Calculated properties

When the (110) surface of Pt3Si (C2/m) is calculated with DFT-r2SCAN, the surface energy is 1.50 J/m2. We ran DFT-r2SCAN on NdBiO4 (C2/c) and found that its bulk modulus is 132 GPa. We ran r2SCAN, against HSE06's band edges on a hydrogen interstitial in cubic Ag3Sn2Ge3P6 (I-43m) and found that its defect's donor level, below the conduction-band bottom is 0.07 eV, its defect's deepest level, from the nearer band edge is 0.07 eV, its defect's acceptor level, above the valence-band top is 0.43 eV and its formation energy of interstitial H⁺ at the valence-band top is 1.39 eV. We ran DFT-r2SCAN on rhombohedral Li24AuNb7O32 (R3m) and found that its density is 4.27 g/cm³, its energy above competing phases is 12 meV/atom and its cohesive energy is 5.22 eV/atom. We ran DFT-HSE06 on Gd3InO6 (R-3) and found that its calculated band gap is 4.97 eV. When triclinic Ag2Mo2O7 is calculated with DFT-r2SCAN, the calculated band gap is 2.03 eV. In the lab, it shows a band gap of 2.63 eV (diffuse reflectance). We ran r2SCAN+rVV10 on orthorhombic TmNi3As2 (Pmmn) and found that its bulk modulus is 159 GPa. When an aluminum substitutional on zinc in chalcopyrite-type ZnSiP2 is calculated with the study of a defect (r2SCAN, against HSE06's band edges), the defect's formation energy in mid-gap, under the growth that favours it is 0.02 eV. We ran r2SCAN+U on the neutral vanadium vacancy in monoclinic NiV2O6 (C2/c) and found that its change of the net moment by a vacancy is -1 μB. We ran DFT-r2SCAN on rhombohedral Sr4RhO6 (R-3c) and found that its shear modulus is 55 GPa and its Young's modulus is 141 GPa. We ran DFT-r2SCAN on the trigonal Mg18Zn18OSe17S18 (11-20) surface (P3m1) and found that its ionization energy is 6.20 eV. When the (210) surface of TiCoSi (Pnma) is calculated with DFT-r2SCAN (remark: on (210), with the saddle 0.38 eV below the gas), the barrier to splitting gaseous H2O in r2SCAN is 0.00 eV. We ran DFT-r2SCAN on triclinic Li6Zn3(BO3)4 (P-1) and found that its density is 3.16 g/cm³, its energy above competing phases is -9 meV/atom and its cohesive energy is 5.22 eV/atom. We ran r2SCAN+U on monoclinic Fe5O7 (Cm) and found that its volume is 9.8 Å³/atom. We ran r2SCAN+U on monoclinic Na2MnCr2O6 (C2/m) and found that its density is 4.18 g/cm³ and its energy above competing phases is -1 meV/atom. When the hexagonal VGe2 (11-20) surface (P6_222) is calculated with DFT-r2SCAN, the work function is 4.19 eV.